DFT results

Compound  Space group  Method  Result  observed
L12 scandium trialuminide  -  SevenNet-l3i5 (machine-learned potential)  shear modulus (Hill average) 35.26 GPa; Young's modulus (Hill average) 92.76 GPa; elastic constant C11 142.2 GPa; elastic constant C12 54.41 GPa; elastic constant C44 30.44 GPa; Poisson's ratio (Hill average) 0.315  shear modulus 68 GPa (L1_2, 298 K), Young's modulus 166 GPa (L1_2, 298 K), Poisson's ratio 0.201
O$_5$SnW  Pm  PET-OMat-S (machine-learned potential)  shear modulus (Hill average) 63.38 GPa; Young's modulus (Hill average) 160.8 GPa  -